| Formula | Space group | Case | expt. | Theory | Remark | Result |
|---|---|---|---|---|---|---|
| AgP2BiSe6 | - | free-standing 2D crystal | - | PET-OMAD-S (machine-learned potential) | - | lowest optical phonon at the zone centre (negative if imaginary) 27.91 cm⁻¹ |
| tetragonal HfO2 | - | P = 15 GPa | HfO2 (phase not stated) at ambient pressure: electronic permittivity 4 (from refractive index squared) | PBE | - | lowest optical phonon at the zone centre (negative if imaginary) 114.9 cm⁻¹; mean electronic relative permittivity 5.092 |
| rhombohedral Zr2Si3C5 | R3m | - | - | PET-MAD-S 1.6 (machine-learned potential) | - | lowest optical phonon at the zone centre (negative if imaginary) 45.60 cm⁻¹ |
| hexagonal LuH3O3 | P63 | - | - | PBEsol | - | lowest optical phonon at the zone centre (negative if imaginary) 111.2 cm⁻¹; mean electronic relative permittivity 3.533; long-wavelength refractive index (mean over directions) 1.880; birefringence (extraordinary less ordinary index) 0.065 |
| 1T-PtTe2 | - | - | - | rev-vdW-DF2 | - | lowest optical phonon at the zone centre (negative if imaginary) 101.0 cm⁻¹ |
| HfSiC2 | P63mc | - | - | PBE | - | lowest optical phonon at the zone centre (negative if imaginary) 18.72 cm⁻¹ |
| orthorhombic CuYOS | Pmm2 | - | - | MACE-MPA-0 (machine-learned potential) | - | lowest optical phonon at the zone centre (negative if imaginary) 93.91 cm⁻¹ |
| tetragonal ordered InAs0.5P0.5 | P-4m2 | +1.2% (001) biaxial strain | - | r²SCAN | - | lowest optical phonon at the zone centre (negative if imaginary) 62.29 cm⁻¹ |
| monoclinic ordered AlAs0.25P0.25Sb0.5 | Pm | - | - | PBE | - | lowest optical phonon at the zone centre (negative if imaginary) 60.50 cm⁻¹ |
| tetragonal ordered Zr0.5Ti0.5O2 | P-4m2 | P = 10 GPa | - | rigid-ion Morse (force field) | - | lowest optical phonon at the zone centre (negative if imaginary) -163.5 cm⁻¹ |
| tetragonal TaP | I41md | -4.5% strain along [100], no Poisson relaxation | - | PBEsol | - | lowest optical phonon at the zone centre (negative if imaginary) 149.2 cm⁻¹ |
| rhombohedral AlGaO3 | R3c | P = 2.5 GPa | - | PET-MAD-S 1.6 (machine-learned potential) | - | lowest optical phonon at the zone centre (negative if imaginary) 199.8 cm⁻¹ |
| orthorhombic BaSi | Cmcm | - | - | PET-OMat-S (machine-learned potential) | - | lowest optical phonon at the zone centre (negative if imaginary) 72.45 cm⁻¹ |
| tetragonal PbGeC2 | P-4m2 | ε_[110] = +2%, uniaxial | - | PET-OMat-S (machine-learned potential) | - | lowest optical phonon at the zone centre (negative if imaginary) 131.9 cm⁻¹ |
| trigonal Al2GaN3 | P3m1 | - | Al2GaN3 (alloy, P63mc): refractive index 2.174 (film, in the basal plane, prism coupling at 632.8 nm) | PBEsol | - | lowest optical phonon at the zone centre (negative if imaginary) 90.87 cm⁻¹; mean electronic relative permittivity 4.965; long-wavelength refractive index (mean over directions) 2.228; birefringence (extraordinary less ordinary index) 0.043 |
| Mo2S3Te | P3m1 | +1.5% uniaxial strain along [0001], other dimensions held | - | PBE+D3(BJ) | - | lowest optical phonon at the zone centre (negative if imaginary) 30.86 cm⁻¹ |
| hexagonal In2CO3 | P63/mcm | - | - | MACE-MPA-0 (machine-learned potential) | - | lowest optical phonon at the zone centre (negative if imaginary) -126.0 cm⁻¹ |
| rhombohedral ordered Cd0.5Zn0.5Te | R3m | -2% (0001) biaxial strain | - | PET-OMat-S (machine-learned potential) | - | lowest optical phonon at the zone centre (negative if imaginary) 33.86 cm⁻¹ |
| rhombohedral ordered Sn0.5Ge0.5S | R3m | - | - | PET-OMAD-S (machine-learned potential) | - | lowest optical phonon at the zone centre (negative if imaginary) 32.12 cm⁻¹ |
| Tl3AsSe2S | Cm | +1.6% uniaxial strain along [001] | - | PBE | - | lowest optical phonon at the zone centre (negative if imaginary) 23.37 cm⁻¹ |
| trigonal GaIn2AsSb2 | P3m1 | +2% strain along [1-100], no Poisson relaxation | - | PET-OMat-S (machine-learned potential) | - | lowest optical phonon at the zone centre (negative if imaginary) 31.98 cm⁻¹ |
| monoclinic Ga3Se2S | Cm | - | - | PET-OMAD-S+D3(BJ) (machine-learned potential) | - | lowest optical phonon at the zone centre (negative if imaginary) 53.68 cm⁻¹ |
| cubic BN | - | +2% (001) biaxial strain | unstrained BN (cubic (zincblende), F-43m): refractive index 2.117 (at 589 nm, 300 K); unstrained BN (hexagonal layered (hBN), P63/mmc): size of the birefringence 0.9 (single crystal, at 250 nm, optically negative, imaging spectroscopic ellipsometry); unstrained BN (zincblende, F-43m): electronic permittivity 4.46 (300 K) | PBE | - | lowest optical phonon at the zone centre (negative if imaginary) 982.0 cm⁻¹; mean electronic relative permittivity 4.653; long-wavelength refractive index (mean over directions) 2.157; birefringence (extraordinary less ordinary index) -0.033 |
| cubic PbCsF3 | Pm-3m | +1% strain along [001], no Poisson relaxation | - | CHGNet 0.3.0+D3(BJ) (machine-learned potential) | - | lowest optical phonon at the zone centre (negative if imaginary) -31.90 cm⁻¹ |
| 2H-InCuO2 | P63/mmc | -3% (0001) biaxial strain, out-of-plane dimension fixed | - | PET-OMAD-S (machine-learned potential) | - | lowest optical phonon at the zone centre (negative if imaginary) 22.87 cm⁻¹ |
| antifluorite PbMg2 | - | ε_[110] = +2%, uniaxial | - | PBE | - | lowest optical phonon at the zone centre (negative if imaginary) 156.2 cm⁻¹ |
| tetragonal AlCoRuNb | P4mm | ε_[001] = +1%, uniaxial | - | SevenNet-0 (machine-learned potential) | doubtful: it relaxed to a cell whose proportions differ from the given one's by over 8% | lowest optical phonon at the zone centre (negative if imaginary) 87.71 cm⁻¹ |
| B1 InN | - | -0.75% (001) biaxial strain | - | RPBE | - | lowest optical phonon at the zone centre (negative if imaginary) 200.5 cm⁻¹ |
| hexagonal CuNiZr | P-62m | - | - | SevenNet-0 (machine-learned potential) | doubtful: it relaxed to a cell whose proportions differ from the given one's by over 8% | lowest optical phonon at the zone centre (negative if imaginary) 84.91 cm⁻¹ |
| L12 ScIr3 | Pm-3m | - | - | PET-OMat-S (machine-learned potential) | - | lowest optical phonon at the zone centre (negative if imaginary) 114.3 cm⁻¹ |
| trigonal PbSi2C3 | P3m1 | P = 6 GPa | - | PET-OMat-S (machine-learned potential) | - | lowest optical phonon at the zone centre (negative if imaginary) 100.6 cm⁻¹ |
| hexagonal CuAl | P-6m2 | ε_[1-100] = +1%, uniaxial | - | EAM (force field) | - | lowest optical phonon at the zone centre (negative if imaginary) 159.0 cm⁻¹ |